{"compound": "CoPd5", "space_group": "R32, rhombohedral", "system": "ε_biax = -3% in the (0001) plane", "method": "GGA-PBEsol", "average DOS within approximately ±0.2 eV of the Fermi level [states/eV per atom]": 1.226, "electron spin polarization in an energy window around EF [%]": -58.76, "maximum local spin moment [μ_B]": 2.223, "strain-induced change in total energy [meV/atom]": 32.29, "average in-plane stress (tensile positive) [GPa]": -13.21}
{"compound": "Te3MoO12", "space_group": "Pmmm, orthorhombic", "method": "GGA-PBEsol", "average DOS within approximately ±0.4 eV of the Fermi level [states/eV per atom]": 0.295}
{"compound": "Rh3Mg2In", "space_group": "P4/mmm, tetragonal", "system": "lattice fixed to that of Rh3Zn2In", "method": "GGA-PBEsol", "compression modulus [GPa]": 195}
{"compound": "β-KrF2", "method": "rVV10", "mean atomic volume [A^3/atom]": 19.8}
{"compound": "CrIr3", "space_group": "Pm-3m, cubic", "system": "under +1.5% shear between [110] and [001]", "method": "r²SCAN", "total magnetic moment per atom [μ_B/atom]": 0.33}
{"compound": "Li3LaSb2", "space_group": "P-3m1, trigonal", "method": "r²SCAN", "mean atomic volume [A^3/atom]": 23.2}
{"compound": "BaBi2PdO5", "space_group": "P4/mbm, tetragonal", "method": "GGA-PBEsol", "E_f [eV per atom]": -1.41}
{"compound": "Ni3Fe2Co2", "space_group": "Imm2, orthorhombic", "method": "PET-OMat-S (machine-learned potential)", "G_Hill [GPa]": 81.39, "E_Hill [GPa]": 211.2, "VRH Poisson's ratio": 0.297, "aggregate compressional wave velocity VP [km s⁻¹]": 5.691, "transverse sound velocity vt of the polycrystalline aggregate [km s⁻¹]": 3.058, "Debye characteristic temperature from elastic data [K]": 456.3}
{"compound": "La2CF2", "space_group": "R-3m, rhombohedral", "method": "SevenNet-l3i5+D3(BJ) (machine-learned potential)", "remark": "without LO-TO splitting", "highest optical phonon frequency at Γ [cm-1]": 461}
{"compound": "C8H18N2O4", "space_group": "C2/m, monoclinic", "system": "P = 4.5 GPa", "method": "PET-OMat-S+D3(BJ) (machine-learned potential)", "mean atomic volume [A^3/atom]": 6.8, "measured": "C8H18N2O4 (C2/m) at ambient pressure: volume = 8.38 Å³/atom (298 K, diffraction)"}
{"compound": "2H-NbS2", "method": "r2SCAN+D3(BJ)", "remark": "doubtful: a label or description may not fit the structure that was computed", "E_f [eV per atom]": -1.27, "measured": "NbS2 (phase not stated): formation enthalpy = -356 kJ/mol (298.15 K)"}
{"compound": "CuInSeS", "space_group": "P-4, tetragonal", "method": "PET-MAD-S 1.6 (machine-learned potential)", "compression modulus [GPa]": 63}
{"compound": "MnFe5Ga4", "space_group": "P4/mmm, tetragonal", "method": "LDA", "total magnetic moment per atom [μ_B/atom]": 0.42}
{"compound": "TaTi2SiC4", "space_group": "P3m1", "system": "-1.5% biaxial strain in the (10-10) plane", "method": "HSE06", "mean atomic volume [A^3/atom]": 12.4}
{"compound": "FrKLiAuTe2", "space_group": "P3m1, trigonal", "method": "PET-MAD-S 1.6 (machine-learned potential)", "compression modulus [GPa]": 24}
{"compound": "Ir2ZnAl", "space_group": "P42/mmc, tetragonal", "method": "r²SCAN", "energy relative to the ordered Fm-3m structure [meV/atom]": 4.023}